Computed values

When GaYH6 (space group #225) is calculated with r2SCAN, the computed Eg is 2.30 eV.
We ran SevenNet-0 (machine-learned potential) on Ag2Sr2SeTeF2 (space group #8) and found that its aggregate shear-wave velocity VS is 1.613 km s⁻¹ and its Debye temperature derived from elastic moduli is 192.7 K.
We ran PBEsol on W2Ir3Pt3 (space group P-6m2) and found that its E_f is -0.24 eV atom⁻¹.
We ran SevenNet-0 (machine-learned potential) on CuGeF6 (space group #163) (remark: without LO-TO splitting) and found that its top zone-centre optical mode is 586 cm^-1.
We ran PET-OMat-S (machine-learned potential) on Al6GaBN8 (space group #156) and found that its E_f is -1.18 eV atom⁻¹.
We ran r2SCAN on CoPb2SbO6 (space group #225) and found that its average nearest-neighbor distance at the 6-coordinate Sb site is 1.980 Å.
When Cd2Zn4Se3S3 (space group P1) is calculated with mBJ, the computed minimum direct band gap is 2.664 eV.
When V2NbTaPbO11 (space group #160) (+1% isotropic strain within the (0001) plane) is calculated with r2SCAN, the a is 5.622 Å, the lattice parameter c is 27.01 Å, the ρ is 5.114 g/cc, the average nearest-neighbor distance is 1.810 Å, the shortest Ta–X distance (X in the first shell) is 1.939 Å and the distance from Ta to its farthest first-shell neighbor is 2.015 Å.
We ran mBEEF on GeO (germanous oxide) (space group #51) (remark: doubtful: it includes the strain energy of another functional's geometry) and found that its E_f is -1.15 eV atom⁻¹. In the lab, GeO (phase not stated) shows a formation enthalpy of -262 kJ/mol (298 K).
We ran HLE17 on KAlSe2 (space group I4/mcm) (-2.4% biaxial strain in the (001) plane) and found that its onset energy of strong light absorption (abs. coeff. 10/μm) is 4.403 eV, its R(589 nm) is 13.97 %, its refractive index at a wavelength of 589 nm is 2.194, its k at 589 nm is 0.000, its refractive index at a wavelength of 193 nm is 2.692 and its k at 193 nm is 1.621.
We ran HSE06 on PbO (plumbous oxide) (space group #38) and found that its computed Eg is 2.42 eV. Experiment gives PbO (tetragonal alpha-PbO, P4/nmm) a band gap of 1.9 eV (optical measurement).
When GaFePdHf (space group #119) (strained +1.2% in shear between [001] and [110]) is calculated with MGGAC, the density of states within about 0.4 eV of the Fermi energy is 0.525 states/eV per atom and the max. atomic spin moment ms is 1.917 Bohr magnetons.
When SrRbCl3 (space group #127) is calculated with r2SCAN, the computed minimum direct band gap is 5.618 eV.
We ran r2SCAN+rVV10 on PtSn2VSe8 (space group #156) (-0.8% [0001] uniaxial strain) and found that its atomic volume is 23.4 A^3/atom.
When CTe2 (space group Pbcn) is calculated with HSE06+D3, the computed Eg is 1.58 eV.
When InNi2AuSb (space group #156) is calculated with PET-OMat-S (machine-learned potential), the elastic constant C44 is 35.54 GPa, the Poisson's ratio (Hill) is 0.358, the vL (polycrystal) is 3.862 km s⁻¹, the aggregate shear-wave velocity VS is 1.817 km s⁻¹ and the Debye temperature derived from elastic moduli is 234.6 K.